Computed values

Q: What does N12 give for PdRu [P-3m1, #164] (SL with (m, n) = (4, 4))?
A: The volume is 14.1 Å³ per atom.

Task: estimate the RS-DDH result for Al2SSe2 [I4_1md, #109].
Answer: calculated band gap 4.06 eV

Task: estimate the DFT-r2SCAN result for WIr2 [C2/m, #12].
Answer: volume 14.7 Å³ per atom

Q: What does DFT-HSE06 give for TaNi2Al [Fm-3m, #225]?
A: The bulk modulus is 208 GPa.

Q: What does DFT-PBEsol give for CoPdNi2 [R-3m]?
A: The volume is 11.6 Å³ per atom.

Task: estimate the DFT-PBEsol result for TaNbCo8Cu2 [P-4m2, #115] (SL with (m, n) = (2, 2)).
Answer: net magnetic moment 0.39 μB per atom

Q: What does vdW-DF3-opt2 give for MnCoN2 [P-4m2, #115] (SL with (m, n) = (2, 2))?
A: The density of states within about 0.4 eV of the Fermi level is 0.760 states/eV per atom.

Task: estimate the SG4 result for MoPd2 [I4/mmm, #139].
Answer: volume 14.6 Å³ per atom

Q: What does DFT-PBEsol give for SrCaAg2P2 [P-3m1, #164]?
A: The volume is 21.4 Å³ per atom.

Task: estimate the DFT-HSE06 result for monoclinic Ba2BiSbO6 (SL with (m, n) = (1, 1)).
Answer: mean distance from Bi to its 6 nearest neighbours 2.317 Å and mean distance from Sb to its 6 nearest neighbours 1.999 Å

Q: What does DFT-HSE06 give for LaCl2I [P2_1/m, #11]?
A: The mean electron effective mass is 1.09 electron masses.

Task: estimate the r2SCAN+SOC result for Hf4Os2Al3In3 [P-6m2, #187] (SL with (m, n) = (1, 1)).
Answer: volume 18.3 Å³ per atom

Q: What does DFT-HSE06 give for KNbO3 [Amm2, #38] (remark: doubtful)?
A: The hole mass (harmonic mean over directions) is 1.532 m_e.

Q: What does DFT (LDA) give for C15 ZrV2?
A: The volume is 15.4 Å³ per atom.
As measured, it has a volume of 17.09 Å³/atom (diffraction).

Task: estimate the PET-OMat-S (machine-learned potential) result for NaRhSe2 [R-3m, #166].
Answer: formation energy -0.68 eV per atom

Q: What does DFT-PBEsol give for MoW [P4/nmm, #129] (SL with (m, n) = (2, 2))?
A: The elastic Debye temperature is 407.7 K.